- Mg2TaO3F3 [Cm]: r²SCAN volume 11.9 Å³ per atom
- LiEuF$_{3}$ [Pnma]: r²SCAN formation energy -3.70 eV per atom
- Rb$_{3}$BiBr$_{6}$ [R$\bar{3}$c]: PBE density 3.61 g/cm³, energy above competing phases -10 meV/atom, cohesive energy 2.72 eV/atom; vs experiment: Rb3BiBr6 (phase not stated): density = 4.19 g/cm³ (single crystal)
- AgIn3SnP4 [R3m]: r2SCAN+rVV10 shear modulus 28 GPa, Young's modulus 73 GPa
- Sc2ClF5 [Imm2]: r2SCAN+rVV10 formation energy -3.96 eV per atom
- UCoGa$_{5}$ [P4/mmm]: PBE density 8.90 g/cm³, energy above competing phases -54 meV/atom, cohesive energy 3.81 eV/atom, states at Fermi level 0.50 per eV per atom; vs experiment: density = 8.88 g/cm³ (HoGa5Co type, single crystal, X-ray density, X-ray diffraction)
- LiRu$_{4}$ZnP$_{4}$ [I4mm]: r²SCAN formation energy -0.57 eV per atom
- ScGaO$_{3}$ [R$\bar{3}$]: vdW-DF-cx density 5.06 g/cm³, energy above competing phases 45 meV/atom
- CaHBO$_{3}$ [P2$_{1}$]: HSE06 volume 10.9 Å³ per atom; vs experiment: CaHBO3 (P21/c): volume = 10.61 Å³/atom (diffraction)
- ThRhAs [F$\bar{4}$3m]: r2SCAN+rVV10 volume 22.6 Å³ per atom
- Pr$_{2}$Ga [P6$_{3}$/mmc]: r²SCAN formation energy -0.42 eV per atom
- LuTaO$_{4}$ [P2/c]: r²SCAN bulk modulus 171 GPa